Formula, Space group, Theory, Computed energy band gap [eV], measured
Ta₂Sr₂O₇, No. 63, AM05, 2.9, band gap 4.6 eV
Au₅Rh₃Ta₄, No. 8, r²SCAN-L, 0.0, -